First-principles data

Formula; Symmetry; Case; Functional; Computed band gap [eV]; experiment
α-CrSr2O4(001) surface; I4/mmm; slab thickness = 19.1 Å; GGA-PBE; 0.00; CrSr2O4 (I4/mmm): band gap 0.3 eV (film, in-plane optical conductivity)